Simulation summary

Formula; Space group; System; Functional; Remark; Result; experiment
Ga4 Mo3 Ti3; Amm2; Si dopant on a Ga site (site 3 of 3), x_Si = 25%; GGA-PBEsol; -; density of states N(E) averaged over approximately EF ± 0.4 eV 0.461 states/eV per atom; -
Fe2AsI; P4mm; -; LDA; -; magnetic moment 1.16 μB per atom; -
Al5 Co2; C2/m; Fe dopant on a Co site, x_Fe = 12.5%; PW91; -; density of states N(E) averaged over approximately EF ± 0.4 eV 0.433 states/eV per atom; -
TiAl; C2/m; (010) surface, 7.3 Å film; r²SCAN; -; density of states N(E) averaged over approximately EF ± 0.2 eV 0.837 states/eV per atom; -
Mo1 S1 Te1; P-3m1; two-dimensional crystal, 1L; SevenNet-0+D3(BJ) (machine-learned potential); -; energy of cleavage 0.62 J/m^2; -
L10 NiFe (110) surface; P4/mmm; 10.7 Å thick film; EAM (force field); -; surface energy 1.90 J/m^2; -
As1 Sb1 Si1 Zn1; -; (11-20)-cut slab, around 8 Å in thickness, indices relative to the ordered structure's axes, outermost As exchanged for P; PW91; -; IP 4.99 eV; -
As2 Cr1 Cs1 Te7; C2; -; HSEsol; -; maximum atom-resolved spin moment 3.341 μ_B; -
Cd3 S3 Te2 Zn2; P1; -; Stillinger-Weber (force field); -; average volume per atom 25.9 Å³/atom; -
Al2 As1 P1; P-4m2; -; rSCAN; doubtful: it includes the strain energy of another functional's geometry; alloy formation enthalpy from the F-43m parent compounds AlP and AlAs 7.154 meV per atom; -
Cr1 N4 Ti3 (010) surface; C2/m; 5.9 Å thick film; GGA-PBEsol; -; vacuum work function 3.70 eV; -
Cd2 S1 Se1; R-3m; Cl dopant on a S site, x_Cl = 25%; GGA-PBE; doubtful; density of states N(E) averaged over approximately EF ± 0.4 eV 0.098 states/eV per atom; -
Ga3AlN4; C2/m; (010) surface, 7.5 Å film; HSE06; doubtful: the step to a band edge, which was taken from another method's bands, may not hold here; calculated Eg^dir 0.599 eV; Ga3AlN4 (alloy, P63mc): band gap = 3.95 eV (film, 106 nm, 300 K, spectroscopic ellipsometry)
Nb3 Te4; P6_3/m; neutral Te on the Nb site, 28-atom cell, Nb-rich growth conditions; GGA-PBEsol; -; defect formation enthalpy ΔHf 3.10 eV; -
Hf4ZnSn; C2/m; -; GGA-PBEsol; -; density of states N(E) averaged over approximately EF ± 0.2 eV 0.461 states/eV per atom; -
L10 PdPt; -; neutral Pt on the Pd site, 32-atom cell, Pt-rich growth conditions; SevenNet-l3i5 (machine-learned potential); -; defect formation enthalpy ΔHf -0.08 eV; -
CoCu4; C2/m; (100) surface, 11.0 Å film; GGA-PBEsol; -; surface energy 2.05 J/m^2; -
α-quartz SiO2 (0001) surface; -; 5.5 Å thick film; BLYP; -; E_vac − E_CBM 4.83 eV; SiO2 (amorphous): electron affinity = 0.9 eV (300 K, approximate)
M'-YTaO4; P2/c; -; r²SCAN; -; "calculated maximum gap around the Fermi energy 4.534 eV; calculated highest occupied to lowest unoccupied eigenvalue gap 4.534 eV"; optical gap = 5.1 eV (at an unstated temperature, from absorption and luminescence, on a powder)
orthorhombic NaBF4 (001) surface; -; 10.4 Å thick film; r²SCAN; -; IP 9.77 eV; -
SnBiSbTe4; R3m; sheet, 1 layer; LDA; -; energy of cleavage 0.34 J/m^2; -
Ge5 N8 Si1; R-3m; neutral N vacancy (next to 4 Ge), 28-atom cell, μi = μi(pure element); LDA; doubtful: it includes the strain energy of another functional's geometry; defect formation enthalpy ΔHf 3.42 eV; -
Pt1 Te1; R-3m; P dopant on a Te site, 25% P doping, +1% biaxial strain in the (0001) plane; optB88-vdW; -; density of states N(E) averaged over approximately EF ± 0.4 eV 0.433 states/eV per atom; -
PbSe; -; (001) film, about 9 Å thick, with Mg for the outermost Pb; HSE06@PBE; -; E_vac − E_CBM 4.44 eV; -
BaAg5; P6/mmm; neutral Ag vacancy (8-fold site), 36-atom cell, Ag-rich; SevenNet-l3i5 (machine-learned potential); -; defect formation enthalpy ΔHf 0.53 eV; -
Mo1 S2 Se2 W1; Cm; two-dimensional crystal, 1L; PBE+D3(BJ); -; energy of cleavage 0.54 J/m^2; -
O7 Sc2 Si1 Ti1; Cm; -; GGA-PBE; doubtful; hole effective mass (harmonic mean over directions) 4.654 m0; -
ZrSnS4; P2/m; sheet, 1 layer; revTPSS; -; IP 6.60 eV; -
Al1 As2 In5 P4; P3m1; neutral P on the As site (next to 4 In), 36-atom cell, μi = μi(pure element); r²SCAN; doubtful; defect formation enthalpy ΔHf -0.03 eV; -
Li1 Pt1; Pm-3m; -; GGA-PBE; -; density of states N(E) averaged over approximately EF ± 0.4 eV 0.399 states/eV per atom; -
TiHf2NbC4; C2/m; -; GGA-PBEsol; -; heat of formation -0.90 eV atom⁻¹; -
Ti2PtNiSi2; Pmc21; (010) surface, 14.5 Å film; GGA-PBE; -; vacuum work function 4.12 eV; -